## Li7BiO6 (R3m)
DFT-r2SCAN results
cell volume per atom: 10.6 Å³ per atom

## NaCaFeF6 (P3)
DFT-r2SCAN results
cell volume per atom: 11.7 Å³ per atom

## K2Zr2CBi2 (I4/mmm)
DFT-r2SCAN results
cell volume per atom: 28.1 Å³ per atom

## In6CdCa (Fm-3m)
DFT-PBEsol results
cell volume per atom: 24.7 Å³ per atom

## chalcopyrite cadmium germanium arsenide
DFT-r2SCAN results
cell volume per atom: 25.3 Å³ per atom

## Ti2Li2CO2 (R-3m)
r2SCAN+rVV10 results
cell volume per atom: 9.0 Å³ per atom

## HfZr6Sn3B8 (P-6m2)
DFT-PBEsol results
cell volume per atom: 13.9 Å³ per atom

## TlAsSe2 (R-3m)
r2SCAN+rVV10 results
cell volume per atom: 25.3 Å³ per atom
measured: TlAsSe2 (P21/c): volume = 27.29 Å³/atom (293 K, diffraction)

## ZrLiSi (P4/nmm)
DFT-r2SCAN results
cell volume per atom: 17.2 Å³ per atom

## PdNiCa3 (C2/m)
DFT-r2SCAN results
cell volume per atom: 25.5 Å³ per atom

## LiNbSi2O7·3H2O (P1)
DFT-r2SCAN results
cell volume per atom: 9.5 Å³ per atom

## SiH2 (Pnma)
r2SCAN+rVV10 results
cell volume per atom: 13.1 Å³ per atom

## ScCdAsSe (P3m1)
HSE06+D3 results
cell volume per atom: 23.2 Å³ per atom

## Ba3Rh(CN)3 (P63/m)
DFT-r2SCAN results
cell volume per atom: 21.6 Å³ per atom

## CeLi2Br2Cl4 (C2/m)
r2SCAN+rVV10 results
cell volume per atom: 25.6 Å³ per atom

## Cu3TaTiAs4 (P-43m)
DFT-r2SCAN results
cell volume per atom: 20.1 Å³ per atom